At the HSE06 level, InScO3 (R3c) shows a computed band gap of 4.17 eV.

According to PET-MAD-S 1.6 (machine-learned potential), a (11-20) slab of ordered Ga0.5Al0.5P (R3m) (3.9-Å-thick slab) has a surface energy of 0.76 J/m².

At the PET-OMat-S (machine-learned potential) level, a neutral carbon monovacancy in TaNbC (P3m1) (27-atom supercell, referenced to the pure elements) shows a formation energy of 2.79 eV.

According to r2SCAN, a (10-10) slab of CoCuSn2 (P-3m1) (6.9-Å-thick slab) has a surface energy of 1.12 J/m².

At the PBE level, a (010) slab of HfZr2Ni3Al3 (Amm2) (11.8-Å-thick slab) (remark: doubtful: it includes the strain energy of another functional's geometry) shows a surface energy of 2.12 J/m².

At the PBE level, Se substituting for S in KFeS2 (C2/c) (1 in 16) shows a largest spin moment on one atom of 2.773 μB.

According to rVV10, a neutral copper interstitial defect in GeBi2Te4 (R-3m) (28-atom host supercell) has a largest shift of a host atom of 0.685 Å.

According to vdW-DF-cx, a (110) slab of Fe2CuNi (P4/mmm) (7.1-Å-thick slab) has a net magnetic moment of 1.55 μB per atom.

According to r2SCAN, a copper substitutional on magnesium in ordered Mg0.5Zn0.5O (P-4m2) (1 out of 8) (remark: doubtful: it includes the strain energy of another functional's geometry) has a substitution energy of 5.05 eV.

At the PET-OMat-S (machine-learned potential) level, WMoGe2Si2 (Amm2) shows a formation energy of -0.19 eV per atom.

At the PBE level, a (11-20) slab of ordered Hg0.5Zn0.5Te (R3m) (6.8-Å-thick slab) shows an electron affinity of 4.10 eV.

In experiments on bulk GaP0.5As0.5 (alloy, F-43m), the band gap is 2.0 eV (300 K). According to LDA, a (11-20) slab of CuPt-ordered GaP0.5As0.5 (R3m) (8.0-Å-thick slab) has a computed band gap of 1.16 eV.

According to r2SCAN, the (100) surface of Ru2CuAl6 (C2/m) (8.4 Å film) has a surface energy of 1.68 J/m².

At the PBE level, a (001) slab of KO4Cl (Pnma) (3.6-Å-thick slab) shows an electron affinity of 1.14 eV.

At the LDA level, the (110) surface of fluorite CdF2 (Fm-3m) (5.6 Å film) shows a mean distance to the nearest neighbour of 2.246 Å, a distance between the film's outermost nuclei of 3.788 Å and a shortest distance between two atoms of 2.229 Å.

According to r2SCAN, a (10-10) slab of Laves phase Mg2Cu3Si (8.6-Å-thick slab) has a mean distance to the nearest neighbour of 2.520 Å, a distance between the film's outermost nuclei of 7.211 Å and a shortest distance between two atoms of 2.345 Å.

At the PBEsol level, a (100) slab of MnP-type CrP (Pnma) (10.6-Å-thick slab) (remark: doubtful) shows a surface energy of 2.91 J/m².

At the SevenNet-l3i5 (machine-learned potential) level, Th4AsP3Te4 (I-42m) shows an elastic Debye temperature of 180.2 K.

At the vdW-DF2 level, TiWCS (P-6m2) shows a density of states within about 0.4 eV of the Fermi level of 0.448 states/eV per atom.

When BaS2 (C2/c) is measured, the optical gap is 2.7 eV (give or take 0.1, taken as an indirect gap, at room temperature, from a Tauc plot of transmittance, on a polycrystalline film). At the HSE06@PBE level, a (010) slab of BaS2 (C2/c) (7.2-Å-thick slab) shows a computed band gap of 2.18 eV.

According to LDA, a two-dimensional crystal of ordered W0.5Mo0.5S2 (Pmmn) (layer count 2) has an ionization potential of 5.59 eV.

At the SCAN level, In2Ga3BAl2P8 (Pm) shows a mean electron effective mass of 0.34 electron masses.

In experiments on bulk CdSb (Pbca), the band gap is 0.45 eV (300 K, quoted from Ermanis and Miller). At the PBE level, a (010) slab of CdSb (Pbca) (8.4-Å-thick slab) shows a computed band gap of 0.61 eV.

At the HSE06@PBE level, a (010) slab of MgSn2O3 (P21/m) (8.0-Å-thick slab) shows a computed band gap of 2.36 eV.

In experiments on TiO2 (P42/mnm), the ionisation energy is 7.36 eV (single crystal, (001) face, photoelectron spectroscopy). According to HSE06, a (001) slab of baddeleyite TiO2 (9.9-Å-thick slab) (remark: doubtful: the cells may differ in a second way, such as a distortion that only some of them made, so their differences needn't come from the stated change) has an ionization potential of 8.69 eV.

Measurements on Al2O3 (amorphous) find an electron affinity of 3 eV. At the optB88-vdW level, the (010) surface of Al2O3 (Pbcn) (4.8 Å film) shows an electron affinity of 4.16 eV.

At the PBE level, W2GeSi3 (Imma) shows a formation energy of -0.21 eV per atom.

According to LDA, a (010) slab of marcasite FeTe2 (6.1-Å-thick slab) (remark: doubtful) has a density of states within about 0.2 eV of the Fermi level of 0.934 states/eV per atom.

At the r2SCAN level, a (110) slab of TiCo2Mn (Fm-3m) (4.0-Å-thick slab) (remark: doubtful) shows a net magnetic moment of 1.08 μB per atom.

According to r2SCAN, a (110) film of Na2Te (about 8 Å thick) has a computed smallest direct gap of 2.548 eV.

According to HSE06@PBE, BC2N (P2221) has a computed smallest direct gap of 3.392 eV.

Measurements on Fe (Im-3m) find a mean surface energy of 2.1 J/m² (generally measured just below the melting point). According to EAM (force field), a (001) slab of bcc Fe (5.6-Å-thick slab) has a surface energy of 1.78 J/m².